Simulation summary

r²SCAN run on Fe3Co3Si2 in R3m finished: bulk modulus = 241 GPa
r²SCAN+rVV10 run on La₃PN₅ in P3m1, #156 finished: cell volume per atom = 15.3 A^3/atom
r²SCANh run on CsLiCd3S4 in Cm, no spin finished: calculated smallest direct band-gap energy Eg,dir = 2.76 eV, ρ_calc = 4.35 g/cm^3
the RPA on the volume (on r²SCAN's orbitals) run on AgInTeSe in I2₁2₁2₁, #24 finished: V0 (RPA) = 30.50 A^3/atom
r²SCAN+rVV10 run on orthorhombic HCl, (010) face finished: surface energy = 0.12 J/m²
HSE run on Li₃FeIn₂O₆ in Fddd, #70 finished: calculated electronic band gap = 3.77 eV
r²SCAN run on InAsO₃ in R3m, #160, (213̄1) face finished: surface energy = 0.87 J/m²
r²SCAN+rVV10 run on Sr₄CaCl₁₀ in Immm, #71 finished: cell volume per atom = 27.3 A^3/atom
HSE run on wolframite-type InVO₄ in P2/c, #13 finished: calculated smallest direct band-gap energy Eg,dir = 3.04 eV
HSE run on GaAl₂P₃ in Cc, #9 finished: calculated electronic band gap = 2.29 eV
r²SCAN+U run on Ni₅(PO₄)₄ in P1̄, #2 finished: maximum on-site magnetic moment = 1.72 μB, magnetic polarization J = 0.00 T, magnetic energy difference ΔE = E_other − EFM (lowest-energy other order) = -3 meV per magnetic atom
r²SCAN run on TiTa₃C₄ in Pm3̄m, #221 finished: modulus of rigidity (G) = 235 GPa, modulus of elasticity = 568 GPa
HSE run on Rb3ScF6 in Fm-3m finished: calculated smallest direct band-gap energy Eg,dir = 8.40 eV
r²SCAN run on PbZrO₄ in Cmmm, #65 finished: cell volume per atom = 13.5 A^3/atom
r²SCAN run on Mn₄SnSb₃ in P6̄m2, #187 finished: formation energy = -0.18 eV per atom
r²SCAN+U run on FeP2O6 in C2/c finished: cell volume per atom = 12.2 A^3/atom [lab value: volume 12.09 Å³/atom (295 K, diffraction)]